Comparing methods with experiment: volume

BaCo2V2O8 (I41/acd): calculated: r²SCAN+U 12.57 Å³/atom | expt.: 12.53 Å³/atom (diffraction); 12.55 Å³/atom (298 K, diffraction)
TbNiAl (P-62m): calculated: r²SCAN 17.99 Å³/atom | expt.: 18.21 Å³/atom (diffraction)
C5H9N2O8Y (C2221): calculated: r²SCAN+rVV10 10.21 Å³/atom | expt.: 10.38 Å³/atom (296 K, diffraction)
Tl2Ba4Cu2HgO10 (I4/mmm): calculated: r²SCAN 16.93 Å³/atom; r²SCAN+U 17 Å³/atom | expt.: 16.53 Å³/atom (diffraction)
KSbF4 (Pmmn): calculated: r²SCAN 17.65 Å³/atom | expt.: 17.86 Å³/atom (diffraction)
Ag2Co3(P2O7)2 (P-1): calculated: r²SCAN+U 11.44 Å³/atom | expt.: 11.50 Å³/atom (diffraction)
C14H8N2 (P21/c): calculated: r²SCAN+rVV10 9.3 Å³/atom | expt.: 9.84 Å³/atom (150 K, diffraction)
(NH4)2NaAlF6 (Fm-3m): calculated: r²SCAN 8.13 Å³/atom | expt.: 8.07 Å³/atom (295 K, diffraction)